Calculations on 14H-SiC (P3m1) (at 5 GPa) with PBEsol yield an average volume per atom of 10.1 Å3/atom. Experiment gives SiC (P3m1) at ambient pressure a volume of 10.35 Å³/atom (diffraction).